Simulation summary

HfFeNi6 (space group P4/mmm) by PBEsol -> magnetic moment per atom 0.6 Bohr magnetons per atom
Co$_{2}$Pd$_{3}$ (space group C2/m) by AM05 -> magnetic moment per atom 1.0 Bohr magnetons per atom
Ca$_{2}$NbBiO$_{6}$ (space group R3) by HSE06 -> strong-absorption edge at α = 10 × 10⁴ cm⁻¹ 4.115 eV, reflectance R at λ = 589 nm 14.04 %, real refractive index (589 nm) 2.198, k (589 nm) 0.000, real refractive index (193 nm) 2.503, k (193 nm) 1.325
LaY$_{5}$Sb$_{6}$ (space group C2/m), [100]–[010] shear strain: +1.5% by PBEsol -> density of states within about 0.4 eV of the Fermi energy 0.177 states/eV per atom, energy relative to the unstrained structure 0.780 meV atom⁻¹, stress in shear 0.561 GPa
Pd$_{2}$Ni$_{2}$GeTa (space group P4mm) by PET-OMat-S (machine-learned potential) (remark: without LO-TO splitting) -> highest-frequency Γ mode without LO–TO splitting 300 cm^-1
Tl$_{2}$SbBi (space group F-43m) by r2SCAN -> density of states within about 0.4 eV of the Fermi energy 0.188 states/eV per atom, energy relative to the ordered P-4m2 structure 0.636 meV atom⁻¹
PtSeS (space group Pm), Pm order with 50% unlike pairs by rev-vdW-DF2 -> average volume per atom 20 Å³/atom
La$_{4}$PdPt$_{3}$Si$_{4}$ (space group P1), chemically ordered, C2 by r2SCAN -> calculated band gap E$_{g}$ 0.0 eV
AlCu$_{7}$ (space group P-6m2) by OFR2 (remark: doubtful: it includes the strain energy of another functional's geometry) -> ΔE$_{f}$ -0.1 eV atom⁻¹
GeZrF$_{6}$ (space group Cmme) by LDA -> calculated band gap E$_{g}$ 4.5 eV
HfGe$_{2}$ (hafnium digermanide) (space group I4/mmm) by M06-SX (remark: doubtful: it includes the strain energy of another functional's geometry) -> energy relative to the Cmcm phase 281.7 meV atom⁻¹
MgZn4Se4Te (space group R3m) by MACE-MPA-0+D3(BJ) (machine-learned potential) -> G$_{VRH}$ 18.62 GPa, VRH-averaged elastic modulus E 50.18 GPa, elastic stiffness coefficient c$_{11}$ 86.04 GPa, elastic stiffness coefficient c$_{12}$ 39.08 GPa, elastic stiffness coefficient c$_{13}$ 34.34 GPa, elastic stiffness coefficient c$_{33}$ 107.0 GPa
SbAs$_{7}$O$_{12}$ (space group P1) by rev-vdW-DF2 -> average volume per atom 15 Å³/atom
3R-silver gallate by WC -> average volume per atom 12 Å³/atom; vs expt.: AgGaO2 (Pna21): volume = 13.59 Å³/atom (293 K, diffraction)
WNi$_{8}$ (space group I4/mmm) by r2SCAN -> a 7.461 Å, lattice constant c 3.535 Å, density ρ 11.03 g/cm³, average nearest-neighbor distance 2.480 Å
GaAl$_{2}$PAs$_{2}$ (space group Imm2), -2% equibiaxial strain in (100) by PBEsol -> energy relative to the unstrained structure 9.031 meV atom⁻¹, average in-plane normal stress (+ tensile, − compressive) -3.273 GPa
Mn$_{4}$CoAl$_{5}$ (space group P4/mmm), +0.5% equibiaxial strain in (001) by WC -> density of states within about 0.2 eV of the Fermi energy 0.484 states/eV per atom, spin polarisation in the vicinity of the Fermi level -30.61 %, maximum site-projected spin moment 2.402 Bohr magnetons
PdAu2F5 (space group C2/m), +2% uniaxial strain along [100], other dimensions held by LDA (remark: doubtful) -> density of states within about 0.2 eV of the Fermi energy 0.323 states/eV per atom
V$_{2}$CrIr$_{9}$ (space group P4/mmm) by HSE12 -> density of states within about 0.4 eV of the Fermi energy 0.422 states/eV per atom, spin polarisation in the vicinity of the Fermi level 33.88 %, maximum site-projected spin moment 3.124 Bohr magnetons
Na$_{4}$CdAs$_{2}$ (space group R-3m) by r2SCAN -> Debye characteristic temperature from elastic data 217.2 K
SiZr$_{3}$O$_{8}$ (space group P-4m2) by LAK (remark: doubtful: it includes the strain energy of another functional's geometry) -> ΔE$_{f}$ -3.2 eV atom⁻¹
NbSeSH (space group R3m) by HSE06+D3 -> calculated band gap E$_{g}$ 2.2 eV
CoAg2Cu2 (space group I4/mmm), -1% biaxial strain in the (001) plane by HSE06 -> calculated band gap E$_{g}$ 0.0 eV
Ti$_{2}$Ru$_{8}$Zn$_{3}$InGa$_{2}$ (space group I4/mmm) by r2SCAN -> density of states within about 0.4 eV of the Fermi energy 0.967 states/eV per atom
Ti3VTe6 (space group R-3) by r2SCAN+rVV10 -> magnetic moment per atom 0.5 Bohr magnetons per atom
HfTi$_{3}$Si$_{2}$C$_{6}$ (space group P3m1) by r2SCAN -> average volume per atom 13 Å³/atom
ScPd2Ga4 (space group R-3m) by PBEsol -> wavenumber of the lowest-lying optical phonon at the Brillouin zone centre (negative if imaginary) 74.98 cm^-1
SrMgAuSi$_{2}$ (space group I-4m2) by MACE-MPA-0 (machine-learned potential) -> G$_{VRH}$ 42.50 GPa, VRH-averaged elastic modulus E 105.3 GPa, elastic stiffness coefficient c$_{11}$ 125.2 GPa, elastic stiffness coefficient c$_{12}$ 26.23 GPa, elastic stiffness coefficient c$_{13}$ 43.56 GPa, elastic stiffness coefficient c$_{33}$ 131.1 GPa
B19 TiAu (space group Pmma), at 7.5 GPa by PBEsol (remark: doubtful) -> magnetic moment per atom 0.2 Bohr magnetons per atom
Sc6SeTe8 (space group P3m1), +2% biaxial strain in the (0001) plane by HSE06 -> calculated band gap E$_{g}$ 1.2 eV
LaHBrI (space group P3m1) by r2SCAN+D3(BJ) -> density ρ 5.202 g/cm³, average nearest-neighbor distance 2.777 Å, a 4.158 Å, lattice constant c 29.57 Å, average nearest-neighbor distance at the 3-coordinate La site 2.401 Å
SrNiPdInSi (space group Pma2) by MACE-MPA-0 (machine-learned potential) -> G$_{VRH}$ 31.05 GPa, VRH-averaged elastic modulus E 81.75 GPa, Voigt-Reuss-Hill Poisson ratio ν$_{VRH}$ 0.317, polycrystalline longitudinal sound velocity 4.182 km s⁻¹, polycrystalline shear wave velocity 2.167 km s⁻¹, Debye characteristic temperature from elastic data 266.6 K